Computed values

* TiSn2S4Se2 (space group Cm), 2D form, 1 ML: PBE+D3(BJ) energy of formation -0.6 eV/atom
* strontium cerate (SrCeO3) (space group P3m1): SCAN (remark: doubtful: it includes the strain energy of another functional's geometry) energy of formation -3.4 eV/atom; vs measured: SrCeO3 (Pnma): formation enthalpy = -1687 kJ/mol (298.15 K, solution calorimetry in HCl + KI)
* TiCu2Al (space group P4mm): PW91 (remark: doubtful: it includes the strain energy of another functional's geometry) energy of formation -0.2 eV/atom
* Sn3PbSi4C5Ge3 (space group Pm): r²SCAN energy of formation 0.5 eV/atom
* SnIn2GeO6 (space group R3): SevenNet-0 (machine-learned potential) energy of formation -1.4 eV/atom
* Ge4SnSiN8 (space group Pm): GGA-PBEsol energy of formation -0.3 eV/atom
* Ca3Ag3AsP2 (space group P-62c): LDA (remark: doubtful: it includes the strain energy of another functional's geometry) energy of formation -0.9 eV/atom
* NbV3Se8 (space group C2/m): r²SCAN energy of formation -0.8 eV/atom
* TiPtSi2 (space group Pmn2_1): GGA-PBEsol energy of formation -0.6 eV/atom
* Mg2SnZnO4 (space group P4/mmm): MACE-MPA-0 (machine-learned potential) energy of formation -1.8 eV/atom
* Sb2SeTe2 (space group R3m), 2D form, 1 ML: PET-OMat-S+D3(BJ) (machine-learned potential) energy of formation -0.1 eV/atom
* 3R-molybdenum diselenide (space group R3m), 2D form, 1 ML: MACE-MPA-0 (machine-learned potential) (remark: doubtful: it includes the strain energy of another functional's geometry) energy of formation -0.7 eV/atom
* AgCuNiSn (space group Pm): rev-vdW-DF2 (remark: doubtful: it includes the strain energy of another functional's geometry) energy of formation 0.0 eV/atom
* In3Ga2AlN6 (space group P3m1): GGA-PBE (remark: doubtful: it includes the strain energy of another functional's geometry) energy of formation -0.2 eV/atom
* arsenic trisulfide (As2S3) (space group P2_1/c), 2D form, 1 ML: SevenNet-0+D3(BJ) (machine-learned potential) energy of formation -0.1 eV/atom
* CuSnO2 (space group P4mm): rev-vdW-DF2 energy of formation -1.0 eV/atom
* Ni3GeSi2 (space group Pmmn): GGA-PBE energy of formation -0.3 eV/atom
* HfW3O8 (space group P1): GGA-PBE energy of formation -2.0 eV/atom
* GeBi2Te4 (space group R-3m), 2D form, 1 ML: rev-vdW-DF2 energy of formation -0.1 eV/atom
* Ag2Nb4O11 (space group R3c): MACE-MPA-0+D3(BJ) (machine-learned potential) energy of formation -2.3 eV/atom
* Cs4SnPbCl12 (space group P4/mmm): r²SCAN (remark: doubtful: it includes the strain energy of another functional's geometry) energy of formation -1.7 eV/atom
* AgGa4 (space group Ccce): PET-OMat-S (machine-learned potential) energy of formation 0.0 eV/atom
* PdAuSn2 (space group P-3m1): GGA-PBE (remark: doubtful: it includes the strain energy of another functional's geometry) energy of formation -0.2 eV/atom
* 3R-niobium disulfide, 2D form, 1 ML: MS2 (remark: doubtful: it includes the strain energy of another functional's geometry) energy of formation -1.1 eV/atom
* ScLuO3 (space group C2/m): GGA-PBE energy of formation -3.5 eV/atom
* GeSi5 (space group P2_1/m): r²SCAN energy of formation 0.0 eV/atom
* PtPdNi2Ge4 (space group Pm): PET-OMat-S (machine-learned potential) energy of formation -0.4 eV/atom
* Zr2GeSiO8 (space group I-4): SevenNet-l3i5+D3(BJ) (machine-learned potential) energy of formation -2.8 eV/atom
* MoSTe (space group P-3m1), 2D form, 1 ML: LDA energy of formation -0.6 eV/atom
* WMoSeTe3 (space group Imm2): SCAN (remark: doubtful: it includes the strain energy of another functional's geometry) energy of formation -0.2 eV/atom
* diindium pentatelluride (In2Te5) (space group Cmc2_1), 2D form, 1 ML: PBEsol+D3 (remark: doubtful: it includes the strain energy of another functional's geometry) energy of formation -0.1 eV/atom
* ScVTe10 (space group Amm2): MACE-MPA-0 (machine-learned potential) (remark: doubtful: it includes the strain energy of another functional's geometry) energy of formation -0.3 eV/atom